Calculated properties

- AgNbO₇Se₂ [Cmcm], substitutional Sb impurity at the Se site, 1 in 8: rVV10 computed maximum bandgap in the neighbourhood of the Fermi energy 1.401 eV, computed energy separation between the highest filled and lowest empty states 0.166 eV [experiment: undoped AgNbO7Se2 (Cmcm): band gap 3.12 eV (powder, 295 K, diffuse reflectance)]
- Be2SSe [P-4m2], As substituting for S, 25% As: PBEsol0 (remark: doubtful: the moment doesn't fit the electron count, so bands are partly filled on this k-mesh) computed maximum bandgap in the neighbourhood of the Fermi energy 1.566 eV, computed energy separation between the highest filled and lowest empty states 0.000 eV, total spin magnetic moment of the cell 0.750 μB, largest local spin magnetic moment μ_spin 0.207 μB
- chalcopyrite CuAlSe2 [I-42d]: MN12-SX computed maximum bandgap in the neighbourhood of the Fermi energy 2.423 eV, computed energy separation between the highest filled and lowest empty states 2.423 eV [experiment: band gap 2.67 eV (chalcopyrite)]
- yttrium monoaluminate perovskite, substitutional W impurity at the Al site, 1 in 8: HISS (remark: doubtful) computed maximum bandgap in the neighbourhood of the Fermi energy 3.644 eV
- P₄PdSi₃ [I4̄2m], substitutional B impurity at the Si site (site 2 of 2), 1 in 12: HSE06 computed maximum bandgap in the neighbourhood of the Fermi energy 0.808 eV, computed energy separation between the highest filled and lowest empty states 0.000 eV
- SbScSe₃, substitutional Ge impurity at the Sb site in a sheet, 1 in 4: HSE06 computed maximum bandgap in the neighbourhood of the Fermi energy 1.050 eV, computed energy separation between the highest filled and lowest empty states 0.000 eV
- 4H-SiC [P63mc], Sn substituting for C (site 2 of 2), 1 in 36: r2SCAN+D3(BJ)-ATM (remark: doubtful: the cell isn't fully relaxed) computed maximum bandgap in the neighbourhood of the Fermi energy 1.199 eV, computed energy separation between the highest filled and lowest empty states 1.199 eV [experiment: undoped SiC (4H, P63mc): band gap 3.2 eV (indirect)]
- cadmoselite (cadmium(II) selenide), substitutional Be impurity at the Cd site, 25% Be: LDA computed maximum bandgap in the neighbourhood of the Fermi energy 0.608 eV, computed energy separation between the highest filled and lowest empty states 0.608 eV [experiment: undoped CdSe (hexagonal, P63mc): band gap 1.7 eV]